Simulation summary

With DFT-r2SCAN, we obtain for KHg2Cl5 [#71] (remark: doubtful) a hole effective mass (harmonic mean over directions) of 2.624 m₀.
With Hartree-Fock, we obtain for Mn3WO6 [#148] (ε_[11-20] = -0.5%, uniaxial) (remark: not the ground state) a largest local magnetic moment (spin contribution) of 4.729 μB. In experiments on unstrained Mn3WO6 (Ni3TeO6-type, R3), the ordered moment is 4.2 μB (for Mn, 5 K, neutron powder diffraction).
Calculations on Mg2HfBiO6 [#146] (biaxially strained by +2.4% in the (0001) plane, cell otherwise fixed) with DFT (LDA) yield a near-Fermi-level density of states (DOS, window half-width ≈ 0.2 eV) of 0.478 states/eV per atom.
With DD-r2SCANH, we obtain for tellurite (TeO2) (uniaxially strained by +1.6% along [001], zero transverse strain) a calculated smallest valence-to-conduction band gap at the same k-point of 4.177 eV. Experimentally, unstrained TeO2 (Pbca) has an optical gap of 3.7 eV (optical absorption).
With DFT (LDA), we obtain for NaAlSiS4 [I-4] (remark: doubtful) an average electron effective mass of 0.38 m₀.
With DFT-PBEsol, we obtain for Cd3Zn3SeTe5 [#10] a formation energy of -0.22 eV/atom.
With DFT-HSE06, we obtain for NiGeO2 [#1] (at 4 GPa) a calculated E_g of 0.73 eV.
Calculations on Sr4ZnCdO6 [#12] (at 2 GPa) with DFT-HSE06 yield an average volume per atom of 15.4 Å³ per atom.